We ran PBEsol on SnHgCu2Se4 (I-4) and found that its V/N is 24 A^3/atom. Measurements on SnHgCu2Se4 (I-42m) find a volume of 24.25 Å³/atom (diffraction).

We ran r2SCAN on Cs2GeClBr3 (Immm) and found that its electron band mass is 0.19 m_e.

We ran vdW-DF2 on antifluorite Mg2Ge ((111) in-plane biaxial strain of -1%) and found that its V/N is 22 A^3/atom.

When Ag2Cu4MoTi (P-4m2) is calculated with HISS, the calculated band gap is 0.0 eV.

We ran HSE06 on Cd3STe2 (Imm2) and found that its calculated lowest direct bandgap is 1.373 eV.

We ran r2SCAN on L12 Fe3Pt (Pm-3m) (+1.5% uniaxial strain along [110]) and found that its magnetization M is 2.3 Bohr magnetons per atom. In the lab, unstrained Fe0.75Pt0.25 (Pm-3m) shows a saturation moment per atom of 2.15 μB.

When Al3In3P2As4 (P3m1) ((0001) in-plane biaxial strain of +0.75%) is calculated with HSE06, the out-of-plane strain normal to (0001) is -0.374 %.

When Ir2Sc4Mg (R-3m) is calculated with HSE06, the calculated band gap is 0.0 eV.

We ran PBEsol on beta-GaCuO2 and found that its lowest photon energy hν with α ≥ 10 μm⁻¹ is 1.867 eV, its optical reflectivity at a wavelength of 589 nm is 19.90 %, its 589 nm refractive index is 2.425, its k (589 nm) is 0.615, its 193 nm refractive index is 1.846 and its k (193 nm) is 0.778.

We ran HSE12s on antiperovskite SnCa3O (Pm-3m) (uniaxial strain ε = -0.75% along [111]) and found that its V/N is 22 A^3/atom. Experimentally, unstrained SnCa3O (Pm-3m) has a volume of 22.59 Å³/atom (diffraction).

When SnZnY2O6 (C2/m) is calculated with PBEsol, the calculated band gap is 2.5 eV.

When ordered Mo0.5W0.5Co2Ni (Cmmm) is calculated with v2-sregTM, the calculated band gap is 0.0 eV.

When ErKS2 (P63/mmc) is calculated with r2SCAN, the direction-averaged hole mass mh (harmonic mean) is 0.702 m_e and the largest local spin magnetic moment μ_spin is 2.915 Bohr magnetons.

We ran r2SCAN+D3(BJ) on BiAsSe2Te (R-3m) and found that its calculated band gap is 0.7 eV.

We ran LAK on Mn3Si (Pm-3n) (remark: doubtful) and found that its density of states N(E) averaged over approximately EF ± 0.2 eV is 0.564 states/eV per atom.

When CrTa2ZrC4 (R3m) is calculated with r2SCAN, the D_calc is 10.33 g/cm³, the average nearest-neighbor distance ⟨dNN⟩ is 2.200 Å, the lattice parameter a is 3.183 Å, the lattice parameter c is 30.41 Å and the average Ta-site bond length (6 nearest neighbors) is 2.229 Å.

When cubic VSrO3 (Pm-3m) is calculated with rMS-RPBEl, the V/N is 12 A^3/atom. In experiments on it, the volume is 11.32 Å³/atom (diffraction).

We ran optB88-vdW on Co2Ni2Cu3 (Imm2) (at 4 GPa) and found that its calculated band gap is 0.0 eV.

When ZnHgPb3S5 (R3m) is calculated with PBEsol, the electron band mass is 0.54 m_e.

When CuNiLa2Ge2 (P-6m2) is calculated with r2SCAN, the V/N is 22 A^3/atom.

When Pt2Si3 (P-3m1) is calculated with PBEsol, the ΔHf is -0.4 eV atom⁻¹.

We ran rVV10 on C3H12InN (R3m) (at p = 3 GPa) and found that its calculated band gap is 4.4 eV.

When CaLa2ZrO6 (R3) is calculated with B1WC, the calculated band gap is 5.8 eV.

We ran r2SCAN on Sr3LaSe4 (Cmmm) and found that its lattice parameter a is 8.813 Å, its b is 12.44 Å, its lattice parameter c is 4.380 Å, its D_calc is 4.963 g/cm³ and its average nearest-neighbor distance ⟨dNN⟩ is 3.090 Å.

When PtPu (Pm-3m) is calculated with HSE06 (remark: doubtful: it includes the strain energy of another functional's geometry), the energy relative to the Cmcm phase is 374.1 meV atom⁻¹.

We ran PBEsol on Hf2C3 (Cmcm) and found that its V/N is 11 A^3/atom.

When urea (CH4N2O) (at p = 4 GPa) is calculated with rVV10, the electron band mass is 0.72 m_e.

When B2 RuGa (Pm-3m) (+1.5% biaxial strain in the (001) plane) is calculated with r2SCAN, the V/N is 14 A^3/atom. Experiment gives unstrained RuGa (Pm-3m) a volume of 13.64 Å³/atom (diffraction).

When Al2Ba2O5 (P4/mmm) (at p = 20 GPa) is calculated with HSE06, the lattice parameter a is 3.697 Å, the lattice parameter c is 7.795 Å, the D_calc is 6.370 g/cm³, the average nearest-neighbor distance ⟨dNN⟩ is 1.999 Å, the shortest Ba nearest-neighbour distance is 2.590 Å and the distance from barium to the furthest atom in its first coordination sphere is 2.785 Å.

When Nb3TiS4Se4 (P3m1) (at p = 1.5 GPa) is calculated with r2SCAN+D3(BJ), the lattice parameter a is 3.385 Å, the lattice parameter c is 24.51 Å, the D_calc is 5.261 g/cm³, the average nearest-neighbor distance ⟨dNN⟩ is 2.499 Å, the shortest Ti nearest-neighbour distance is 2.411 Å and the distance from titanium to the furthest atom in its first coordination sphere is 2.568 Å.

We ran HSE06+D3(BJ) on C20H19NO4 (P-1) and found that its calculated lowest direct bandgap is 2.684 eV.

We ran SCAN+rVV10 on Mo3W4 (R-3m) and found that its density of states N(E) averaged over approximately EF ± 0.2 eV is 0.465 states/eV per atom.